r2SCAN+U gives SrNi$_{2}$F$_{6}$ (space group #162) a 11 component of the elastic stiffness tensor in Voigt notation of 122 GPa, a 12 component of the elastic stiffness tensor in Voigt notation of 67.1 GPa, a 13 component of the elastic stiffness tensor in Voigt notation of 62.2 GPa, a 33 component of the elastic stiffness tensor in Voigt notation of 92.8 GPa, a 44 component of the elastic stiffness tensor in Voigt notation of 41.1 GPa and a 15 component of the elastic stiffness tensor in Voigt notation of 12.9 GPa.

Experimentally, Na2Cr2O7 (P-1) has a volume of 14.51 Å³/atom (diffraction). r2SCAN predicts that Na$_{2}$Cr$_{2}$O$_{7}$ (space group #2) has an atomic volume of 14.2 Å^3/atom.

r2SCAN predicts that MnNiRhGa (space group #216) has a Mn local moment of 3.77 μ_B, a Ni local moment of 0.76 μ_B and a Rh local moment of 0.48 μ_B.

r2SCAN gives KIO$_{2}$F$_{2}$ (space group #29) a shear modulus of elasticity of 8.3 GPa, a Young's modulus of 22.4 GPa, a Poisson coefficient of 0.34, a ρ$_{calc}$ of 3.74 g/cm3, a bulk modulus of elasticity of 22.6 GPa and a Ranganathan–Ostoja-Starzewski anisotropy index of 1.6.

r2SCAN + spin-orbit coupling predicts that CaO2 (space group Cmcm) has an energy separation of the spin-split valence bands of 0.00 meV, a spin-splitting parameter α of the valence band of 0.00 eV Å, a conduction-band spin splitting of 0.00 meV and a linear spin-splitting coefficient of the conduction band of 0.00 eV Å.

r2SCAN gives Zr$_{2}$Pt$_{2}$GaSb (space group #122) a minimum Zr–Pt interatomic distance of 2.66 Å, a minimum Pt–Ga interatomic distance of 2.70 Å and a minimum Pt–Sb interatomic distance of 2.74 Å.

r2SCAN predicts that Ag2HgGeO4 (space group Fmm2) has an unscreened plasma frequency of 0.47 eV, a square root of the mean-square Fermi velocity of 2.17 ×10⁵ m/s, a resistivity–mean free path product (ρλ) of 729 ×10⁻¹⁶ Ω m², a min. plasma freq. of 0.35 eV, a Drude plasma energy (maximum over directions) of 0.61 eV and an electrical resistivity times electron mean free path (ρ·λ) for transport along the best axis of 469 ×10⁻¹⁶ Ω m².

r2SCAN gives FeNi2P (space group Pnma) a formation energy from the elements of -0.34 eV atom⁻¹.

r2SCAN gives Sc4Ni2Zn5 (space group P2/m) a 400–700 nm absorption cross section per volume of a sphere in water in the small-particle limit of 21 μm²/μm³ and a 700–1350 nm absorption cross section per volume of a sphere in water in the small-particle limit of 4.9 μm²/μm³.

r2SCAN+rVV10 gives SrNiSb (space group #194) a wavelength of the reflectance dip of 400 nm and a dip reflectance of 19 %.

r2SCAN predicts that Ta$_{2}$ReBe$_{2}$ (space group #127) has an atomic volume of 13.0 Å^3/atom.

r2SCAN gives Fe2NiPt (space group I4/mmm) (remark: metallic, and in good metals electrons carry most of the heat) a Pugh's ratio B/G of 2.62, a v$_{l}$ of 5.01 km s⁻¹, a sound velocity v$_{T}$ (shear mode) of 2.52 km s⁻¹, an average acoustic velocity of 2.82 km s⁻¹, a Debye temperature of 361 K and a minimum lattice thermal conductivity of 1.0 W m⁻¹ K⁻¹.

r2SCAN predicts that RaMg$_{2}$RuH$_{8}$ (space group #131) has an electron effective mass of 0.63 m₀.

r2SCAN+rVV10 predicts that Cs2Pm2PaSe6 (space group C2/m) has a hole effective mass along a of 44 m₀.

r2SCAN+U gives AuV$_{2}$O$_{6}$ (space group #72) a spacing between the uppermost valence band and the next one of like spin of 1.29 eV.

r2SCAN predicts that ScAgIn2 (space group P4/mmm) has a spectral width of the hyperbolic regime of 0.00 eV and an average imaginary part of the interband relative permittivity (800–2500 nm) of 26.